Compound	Space group	System	measured	Theory	Remark	Result
PtCoO2	R-3m	(11-20) surface, 7.1 Å film	bulk PtCoO2 (delafossite 3R, R-3m): band gap = 0 eV (metallic, no gap)	r2SCAN+rVV10	-	computed E_gap 0.00 eV
Ba2Si3Ge	Imm2	(010) surface, 9.4 Å film	-	PBE	-	workfunction 2.83 eV
Au₂PbP₂	Cmcm, no. 63	Al substituting for Pb (Al_Pb), 16.7% Al doping	-	PBE	-	N(E) within ~0.4 eV of E_F 0.328 states/eV per atom
B2 RuAl	-	Ag substituting for Ru (Ag_Ru), on 1 of 16 sublattice sites	-	r²SCAN	-	unit cell dimension a 2.991 Å; mean distance between the dopant and its 8 nearest neighbours 2.682 Å; lattice volume change on a per-atom basis 0.821 %
W2S3Se	Pm	sheet, 2 layers	-	PBE+D3(BJ)	-	energy of cleavage 0.59 J m-2
TiMoAl₁₀	P312, no. 149	Zn substituting for Al (Zn_Al) (site 4 of 5), on 1 of 30 sublattice sites	-	PBE	doubtful	N(E) within ~0.4 eV of E_F 0.525 states/eV per atom
HgGeSb₂	R3m, no. 160	S substituting for Sb (S_Sb) (next to 3 Ge and 1 Hg), on 1 of 14 sublattice sites	-	PBEsol	-	unit cell dimension a 4.575 Å; c lattice constant 21.62 Å; mean distance between the dopant and its 4 nearest neighbours 2.854 Å; lattice volume change on a per-atom basis -1.299 %
orthorhombic BaCl2	Pnma	neutral Ba vacancy, 24-atom cell	-	HSE06@PBE	doubtful	computed largest eigenvalue gap in the neighborhood of the Fermi level 3.571 eV